Simulation summary

With hybrid DFT (HSE06), we obtain for NbRhCo2Ni2 (No. 44) a calculated band gap of 0.00 eV.
Calculations on Mo4AlSiN2 (No. 187) with r2SCAN+rVV10 yield a calculated band gap of 0.00 eV.
With hybrid DFT (HSE06), we obtain for Ge2Bi2S5 (No. 164) a calculated band gap of 0.99 eV.
With r2SCAN-L, we obtain for Cu2InBS4 (No. 82) a calculated band gap of 1.31 eV.
Calculations on Ta2NbAsP2 (No. 38) (-3% uniaxial strain along [001], other dimensions held) with hybrid DFT (HSE06) yield a calculated band gap of 0.00 eV.
With HISS, we obtain for LaScZn2 (No. 225) a calculated band gap of 0.00 eV.
Calculations on Ga4Te2SeS (No. 160) with HISS yield a calculated band gap of 1.71 eV.
Measurements on Sc2Se3 (Fddd) find a band gap of 2.13 eV. Calculations on Sc2Se3 (scandium sesquiselenide) (No. 71) with hybrid DFT (HSE06) yield a calculated band gap of 1.49 eV.
With hybrid DFT (HSE06), we obtain for NaAlS2 (No. 160) a calculated band gap of 3.42 eV.
Calculations on Ni2Al3In (No. 224) with hybrid DFT (HSE06) yield a calculated band gap of 0.00 eV.
Calculations on Mo3Ag2Cu3 (No. 38) (on the lattice of Mo3Rh2Cu3) with hybrid DFT (HSE06) yield a calculated band gap of 0.00 eV.
Calculations on As2OSeS (No. 1) (-1.6% biaxial strain in the (010) plane) with DFT (r2SCAN) yield a calculated band gap of 0.94 eV.
Calculations on Cr3Al (No. 223) with HSEsol yield a calculated band gap of 0.00 eV.
Calculations on MgZn3S2Te2 (No. 160) with hybrid DFT (HSE06) yield a calculated band gap of 1.41 eV.
Calculations on Al6P3As2Sb (No. 25) with DFT-PBEsol yield a calculated band gap of 0.68 eV.
Calculations on Si3As4 (P63/m) with DFT (r2SCAN) yield a calculated band gap of 0.00 eV.
Calculations on Cd3PbSTe3 (P3m1) (on the lattice of Cd3HgSTe3) with HISS+SOC yield a calculated band gap of 1.27 eV.
With optB88-vdW, we obtain for Al5P3As2 (No. 44) a calculated band gap of 1.42 eV.
Calculations on RuNi (No. 129) with HSEsol yield a calculated band gap of 0.00 eV.
With hybrid DFT (HSE06), we obtain for B19 TiPt (No. 51) (+2.25% shear strain between [100] and [010]) a calculated band gap of 0.00 eV.
Measurements on unstrained SiC (β (cubic, diamond-type), F-43m) find a band gap of 2.2 eV. Calculations on 3C-carborundum (No. 216) (+0.5% biaxial strain in the (110) plane) with AK13 yield a calculated band gap of 2.16 eV.
Calculations on NbSSe (No. 156) with HSE06+D3(BJ) yield a calculated band gap of 0.00 eV.
Calculations on CaSb2S3O (No. 8) (on the lattice of CaIn2S3O) with hybrid DFT (HSE06) yield a calculated band gap of 1.57 eV.
With LAK, we obtain for Rb2CaCl2I2 (No. 139) (at 6 GPa) a calculated band gap of 4.59 eV.
Calculations on CoPdGe4 (No. 166) (-3% biaxial strain in the (0001) plane) with hybrid DFT (HSE06) yield a calculated band gap of 0.00 eV.
Calculations on AgCu (No. 129) (on the lattice of RhCu) with hybrid DFT (HSE06) yield a calculated band gap of 0.00 eV.
With hybrid DFT (HSE06), we obtain for In2GaAlSbP3 (No. 1) a calculated band gap of 1.44 eV.
Measurements on GaS (3-layer polytype, R3m) find a band gap of 2.53 eV (nanostructure, optical). Calculations on GaS (R3m) with PBEsol+D3(BJ) yield a calculated band gap of 1.26 eV.
Calculations on Hg5Se2Te3 (No. 119) with AM05 yield a calculated band gap of 0.00 eV.
With r2SCAN+D3(BJ), we obtain for ZrTiSe2Te2 (No. 156) (-1% uniaxial strain along [11-20]) a calculated band gap of 0.00 eV.
With HISS+SOC, we obtain for NaCuC2 (No. 123) a calculated band gap of 2.54 eV.
Calculations on Ba2Cu3O5 (No. 65) with optPBE-vdW yield a calculated band gap of 0.00 eV.